[revTPSS] ordered Ga0.75Al0.25N (#6), -3% biaxial strain in the (001) plane: computed band gap Eg = 2.26 eV [lab value: Ga0.75Al0.25N (alloy, P63mc): band gap 3.95 eV (film, 106 nm, 300 K, spectroscopic ellipsometry)]
[LDA] GeOS (#129): computed band gap Eg = 0.00 eV
[HSE06] GaAl3P3As (#25), on the lattice of InAl3P3As: computed band gap Eg = 2.24 eV
[HSE06@PBE] PbAu2O4 (I41/a): computed band gap Eg = 1.66 eV
[SCAN] ZrPtS4 (#12), +1.6% uniaxial strain along [001], other dimensions held: computed band gap Eg = 0.70 eV
[GW (G0W0@PBE)] wurtzite cadmium telluride (#186): computed band gap Eg = 1.51 eV [lab value: CdTe (P63mc): band gap 1.47 eV (film, UV-Vis absorption)]
[r²SCAN] WMoSe3Te (#156), -1.2% biaxial strain in the (0001) plane: computed band gap Eg = 0.68 eV
[HSE06@PBE] GeSiS2Se2 (#5), +1% uniaxial strain along [001], other dimensions held: computed band gap Eg = 2.54 eV
[r²SCAN] Mg2SeSO2 (#160): computed band gap Eg = 0.00 eV
[rSCAN] hexagonal tungsten disilicide (#180), -3.6% biaxial strain in the (0001) plane, other dimensions held: computed band gap Eg = 0.19 eV [lab value: WSi2 (hexagonal, P6222): band gap 0.4 eV (film, thermal gap from intrinsic region above 800 K, metastable phase, sheet resistivity vs temperature)]
[PBE0] inverse Heusler Mn2CoAl (F-43m), +1.6% biaxial strain in the (001) plane (remark: doubtful: the step to a band edge, which was taken from another method's bands, may not hold here): computed band gap Eg = 0.39 eV
[GW (G0W0@PBE)] silver metaphosphate (AgPO3) (#160): computed band gap Eg = 3.20 eV
[LDA] FeB-type hafnium monosilicide, +1% uniaxial strain along [100]: computed band gap Eg = 0.00 eV
[r²SCAN] delta-MoN (P63mc), -2% uniaxial strain along [1-100]: computed band gap Eg = 0.00 eV [lab value: unstrained MoN (P63mc): band gap 0 eV (a metal, no gap)]
[r²SCAN] rutile stannic oxide, +2% uniaxial strain along [001]: computed band gap Eg = 1.44 eV [lab value: SnO2 (P42/mnm): band gap 3.5 eV (n-type electrode)]
[PBEsol] Pd2AgAu (#225): computed band gap Eg = 0.00 eV
[PBE] Fe7Co4Ni3 (#123): computed band gap Eg = 0.00 eV
[WC] WMo2N3 (Cmc21): computed band gap Eg = 0.00 eV
[mBJ] CALYO (CaYAlO4) (#107): computed band gap Eg = 5.02 eV
[LAK] NbMoPt2 (#6), +2% biaxial strain in the (001) plane, other dimensions held: computed band gap Eg = 0.00 eV
[PBEsol] InAlO3 (#167): computed band gap Eg = 1.91 eV
[PBE] VSSe, 2D form, +1% biaxial strain in its plane: computed band gap Eg = 0.00 eV
[GW (G0W0@PBEsol)] ordered PbS0.5Se0.5 (#166), +1.5% biaxial strain in the (0001) plane: computed band gap Eg = 0.70 eV [lab value: unstrained PbS0.5Se0.5 (alloy, Fm-3m): band gap 0.33 eV (300 K)]
[vdW-DF-C09] Ba2CaTi3O9 (#123): computed band gap Eg = 1.73 eV